When a two-dimensional crystal of InS (uniaxial ΔL/L_0 = -1.5% along the in-plane direction orthogonal to a shortest lattice vector) is calculated with LDA (remark: doubtful), the m_h* (harmonic average over directions) is 4.107 m_e.
We ran PBE+D3(BJ) on Sn4S5Se3 (space group No. 6) and found that its formation energy per atom is -0.46 eV/atom.
We ran rigid-ion Morse (force field) on MgZnO2 (space group No. 187) (ε_[0001] = +0.8%, uniaxial) and found that its strain energy per atom is 0.448 meV per atom and its uniaxial stress (tension positive) is 1.602 GPa.
When Ti2AgAl (space group P4/mmm) is calculated with PET-OMat-S (machine-learned potential), the G_VRH is 49.88 GPa, the VRH-averaged elastic modulus E is 129.5 GPa, the elastic tensor component C11 is 153.9 GPa, the elastic tensor component C12 is 72.65 GPa, the elastic tensor component C13 is 88.74 GPa and the elastic tensor component C33 is 155.1 GPa.
We ran PET-MAD-S 1.6 (machine-learned potential) on RbGaF4 (space group No. 119) and found that its G_VRH is 11.73 GPa, its VRH-averaged elastic modulus E is 30.31 GPa, its elastic tensor component C11 is 47.52 GPa, its elastic tensor component C12 is 13.60 GPa, its elastic tensor component C13 is 16.67 GPa and its elastic tensor component C33 is 32.09 GPa.
When MgCdGe2O4 (space group No. 6) is calculated with HSE06@PBE, the calculated E_g (direct) is 3.171 eV.
We ran GLLB-SC on YScInN3 (space group No. 107) and found that its m_h* (harmonic average over directions) is 0.560 m_e.
We ran PBE on TaSiC2 (space group No. 186) and found that its DOS(E_F) is 0.367 states/eV per atom, its G_VRH is 96.76 GPa, its VRH-averaged elastic modulus E is 249.7 GPa, its elastic tensor component C11 is 375.3 GPa, its elastic tensor component C12 is 112.2 GPa and its elastic tensor component C13 is 104.5 GPa.
We ran RPBE on Li2Be2CS (space group No. 99) (remark: doubtful: it includes the strain energy of another functional's geometry) and found that its formation energy per atom is -0.39 eV/atom.
We ran PW91 on a sheet of Sb2S3 (+2% uniaxial strain in its plane, at right angles to a shortest lattice vector) and found that its calculated VBM–CBM gap is 1.26 eV.
When Ba2ZrTiO6 (space group No. 225) is calculated with WC (remark: doubtful: it includes the strain energy of another functional's geometry), the energy relative to the P4/mmm phase is -11.27 meV per atom.
When a two-dimensional crystal of TiPt2S2Se4 (uniaxially strained by -2% along a shortest lattice vector) is calculated with PBEsol (remark: doubtful), the CBM depth below vacuum is 4.91 eV.
When LaIr3Si2 (space group P6/mmm) (at 2.5 GPa) is calculated with r2SCAN, the ΔV/V_0 is -1.148 %.
We ran r2SCAN on KSbO3 (space group No. 148) (strained +6.75% in shear between [0001] and [11-20]) and found that its strain energy per atom is 5.994 meV per atom and its shear stress τ is 1.875 GPa.
We ran PBEsol on a two-dimensional crystal of HfZrSe2Te2 (uniaxially strained by +6% along a shortest lattice vector) and found that its CBM depth below vacuum is 5.06 eV.
We ran PET-OMat-S (machine-learned potential) on Sc2InAlN4 (space group No. 166) and found that its bulk modulus is 195 GPa.
When PtNi3SiGe3 (space group No. 6) is calculated with SevenNet-l3i5 (machine-learned potential), the average volume per atom is 14.1 Å3/atom.
We ran SevenNet-l3i5 (machine-learned potential) on IrNi (space group No. 65) and found that its average volume per atom is 12.9 Å3/atom.
We ran r2SCAN on Zn3B2VO8 (space group Pmc21) and found that its largest single-site spin moment (m_max) is 1.050 μ_B.
When La11Ni4In9 (space group No. 65) (strained +3.38% in shear between [001] and [010]) is calculated with revPBE, the N(E) within ~0.4 eV of E_F is 0.732 states/eV per atom.
When ZrHfN2 (space group No. 123) is calculated with PET-OMat-S (machine-learned potential), the elastic tensor component C44 is 101.7 GPa, the Poisson's ratio (Voigt–Reuss–Hill average) is 0.274, the polycrystalline P-wave velocity is 6.376 km s⁻¹, the polycrystalline transverse sound velocity is 3.560 km s⁻¹ and the elastic Debye temperature θ_D is 517.0 K.
When B4P2AsSb (space group No. 25) (ε_[001] = -1%, uniaxial) is calculated with PBEsol, the strain energy per atom is 1.068 meV per atom and the uniaxial stress (tension positive) is -2.470 GPa.
When B2NP (space group No. 187) is calculated with rev-vdW-DF2, the formation energy per atom is 0.11 eV/atom.
We ran TPSS on SiC3 (space group P-4m2) (+3% biaxial strain in the (001) plane) and found that its strain energy per atom is 24.69 meV per atom and its ⟨σ_∥⟩ (tension positive) is 15.66 GPa.
When GeBi2S2Te2 (space group No. 119) (pressurized to 8 GPa) is calculated with r2SCAN+rVV10, the calculated VBM–CBM gap is 0.00 eV.
We ran PET-OMat-S (machine-learned potential) on Ti3Ag (space group Pm-3n) and found that its average volume per atom is 17.0 Å3/atom. Experimentally, Ti3Ag (P4/mmm) has a volume of 17.31 Å³/atom (diffraction).
When InAlAsSb (space group P3m1) is calculated with PBE+D3(BJ), the formation energy per atom is -0.16 eV/atom.
When La2ZnTi3O10 (space group No. 119) (+1.6% (110) biaxial strain) is calculated with PBE, the strain energy per atom is 4.384 meV per atom and the ⟨σ_∥⟩ (tension positive) is 3.664 GPa.
When In2GaAlO6 (space group No. 187) is calculated with SevenNet-0+D3(BJ) (machine-learned potential) (remark: without LO-TO splitting), the top zone-centre optical mode is 691 cm^-1.
When Zr2WSiO8 (space group R3m) (+2.25% uniaxial strain along [0001], other dimensions held) is calculated with r2SCAN, the average distance from each atom to its closest neighbor is 1.791 Å, the d_min(Zr–first shell) is 1.979 Å and the distance from zirconium to the furthest atom in its first coordination sphere is 2.013 Å.
When Ga2AlNP2 (space group Imm2) is calculated with PET-OMat-S (machine-learned potential), the formation energy per atom is -0.45 eV/atom.
When BaSrIn4As4 (space group P-3m1) is calculated with PET-OMat-S (machine-learned potential), the G_VRH is 27.16 GPa, the VRH-averaged elastic modulus E is 66.65 GPa, the elastic tensor component C11 is 74.96 GPa, the elastic tensor component C12 is 22.30 GPa, the elastic tensor component C13 is 23.65 GPa and the elastic tensor component C33 is 76.90 GPa.